Computed values

Formula, Space group, System, Theory, Remark, Result, observed
ordered Cd0.5Mg0.5S, Pmn2_1, +1.2% uniaxial strain along [001], r²SCAN+D3(BJ)-ATM, -, "lowest zone-centre optic mode frequency (negative when imaginary) 48.43 cm-1; orientationally averaged electronic relative permittivity εr,∞ 4.517; directionally averaged long-wavelength refractive index 2.125", -
In4BSb5, Imm2, -, DFT (PBEsol), -, lowest zone-centre optic mode frequency (negative when imaginary) 32.23 cm-1, -
Al2AsPSe8, C2, -, SevenNet-0+D3(BJ) (machine-learned potential), -, lowest zone-centre optic mode frequency (negative when imaginary) 40.82 cm-1, -
InAgPdPt, Pmmm, -, PET-OMAD-S (machine-learned potential), -, lowest zone-centre optic mode frequency (negative when imaginary) 94.02 cm-1, -
InZnZr2Sc8, I4/mmm, -, DFT (PBEsol), -, lowest zone-centre optic mode frequency (negative when imaginary) 70.76 cm-1, -
PdTa, P4/nmm, +1.5% biaxial strain in the (001) plane, r2SCAN meta-GGA, -, lowest zone-centre optic mode frequency (negative when imaginary) 130.1 cm-1, -
SnZrSe2Te2, P3m1, -, r²SCAN+rVV10, -, lowest zone-centre optic mode frequency (negative when imaginary) 21.07 cm-1, -
PbSnS2, Pm, -, r²SCAN+rVV10, "doubtful: the cells may differ in a second way, such as a distortion that only some of them made, so their differences needn't come from the stated change", lowest zone-centre optic mode frequency (negative when imaginary) 33.34 cm-1; Tr(κL)/3 at 300 K 1.324 W m-1 K-1; average lattice thermal conductivity of the isotopically pure crystal at 300 K 1.331 W m-1 K-1, "PbSnS2 (alloy, Pnma): thermal conductivity = 0.4 W/(m K) (95% dense, 295 K, laser flash)"
ordered HgS0.25Se0.75, Pmmm, -, HSE06 hybrid DFT, -, lowest zone-centre optic mode frequency (negative when imaginary) -156.6 cm-1, -
In2Mg3O6, R3m, -, DFT (PBEsol), -, "lowest zone-centre optic mode frequency (negative when imaginary) 57.57 cm-1; orientationally averaged electronic relative permittivity εr,∞ 3.944; directionally averaged long-wavelength refractive index 1.986", -
ordered CdSe0.6Te0.4, R3m, -, r2SCAN meta-GGA, -, "lowest zone-centre optic mode frequency (negative when imaginary) 21.24 cm-1; Tr(κL)/3 at 300 K 4.210 W m-1 K-1; κL (⊥ c, 300 K) 4.350 W m-1 K-1; average lattice thermal conductivity of the isotopically pure crystal at 300 K 4.265 W m-1 K-1", -
gallium mononitride, -, +4.5% shear strain between [1-100] and [11-20], DFT-LDA, -, lowest zone-centre optic mode frequency (negative when imaginary) 134.1 cm-1, -
CGe2Si5, P3m1, +2.25% shear strain between [11-20] and [1-100], MACE-MPA-0 (machine-learned potential), -, lowest zone-centre optic mode frequency (negative when imaginary) 73.26 cm-1, -
Sr2AgAuO4, C2/m, -, r2SCAN meta-GGA, -, "lowest zone-centre optic mode frequency (negative when imaginary) 66.20 cm-1; orientationally averaged electronic relative permittivity εr,∞ 5.697; directionally averaged long-wavelength refractive index 2.387", -
TiMnCu2S2Se2, Fmm2, -, r2SCAN meta-GGA, not the ground state, lowest zone-centre optic mode frequency (negative when imaginary) 56.07 cm-1, -
beta-indium(II) selenide, -, +1% uniaxial strain along [11-20], HSE06+D3, -, lowest zone-centre optic mode frequency (negative when imaginary) 10.23 cm-1, -